ZrNbCSn (#164) / r2SCAN+D3(BJ)-ATM / computed band gap 0.0 eV
Sr2CdO3 (#139), at 16 GPa / EV93 / computed band gap 2.4 eV
ordered Ga0.5In0.5P (#12) / HSE06 / computed band gap 1.1 eV; vs observed: Ga0.5In0.5P (alloy, F-43m): band gap = 1.9 eV (295 K)
alpha-beryllia, +1.2% uniaxial strain along [1-100] / HSE06 / computed band gap 9.4 eV; vs observed: unstrained BeO (P63mc): band gap = 10.59 eV (ground-state structure, not zinc-blende; at Γ)
bismuth niobate (#15), +1% biaxial strain in the (001) plane / HSE06 / computed band gap 3.8 eV; vs observed: unstrained BiNbO4 (phase not stated): band gap = 3.5 eV
Ba4MgSn (P4/mmm) / HSE06 / computed band gap 0.0 eV
SrHOI (#186), at 1.5 GPa / GW (G₀W₀@r2SCAN) / computed band gap 6.0 eV
Si4CGe3 (#156) / r2SCAN / computed band gap 0.0 eV
FePt2Ni (#123), +1% biaxial strain in the (001) plane / r2SCAN+rVV10 / computed band gap 0.0 eV
LiZrRhSn (F-43m), -2.25% biaxial strain in the (001) plane / TPSSh / computed band gap 1.7 eV
ordered HgSe0.5S0.25Te0.25 (#6) / rVV10+U / computed band gap 0.0 eV
CdZn4S3Te2 (R3m), -0.75% biaxial strain in the (11-20) plane / HSE06 / computed band gap 1.3 eV
Na2TlNbO4 (I-42m), -3% biaxial strain in the (001) plane / r2SCAN+D3(BJ) / computed band gap 3.7 eV
Sr2CdP2 (P3m1) / HSE06 / computed band gap 0.8 eV
PbBrI (P21/m), +1% biaxial strain in the (100) plane / DSH / computed band gap 3.8 eV
CaYCu4 (F-43m) / r2SCAN / computed band gap 0.0 eV
ordered Rb0.8K0.2H (#166), on the lattice of Cs4KH5 / HSE06 / computed band gap 3.9 eV
Hf3TiO8 (C2/m), on the lattice of Hf3ZrO8 / HSE06 / computed band gap 4.0 eV
θ-tantalum mononitride (#187) / HSE12s / computed band gap 0.0 eV; vs observed: TaN (ε, hexagonal, P-62m): band gap = 0 eV (a metal, no gap)
CNH6F (#160), +1.5% biaxial strain in the (0001) plane, other dimensions held / DD-r2SCANH / computed band gap 11.3 eV
RbY2TlSe4 (#187) / PBEsol+SOC / computed band gap 1.6 eV
δ′-niobium mononitride (#194) / HSE12 / computed band gap 0.0 eV; vs observed: NbN (phase not stated): band gap = 0 eV (a metal, no gap)
NaInSe2 (#160) / r2SCAN+D3(BJ) / computed band gap 1.5 eV
Ga3B2P5 (#44) / revPBE0 / computed band gap 2.2 eV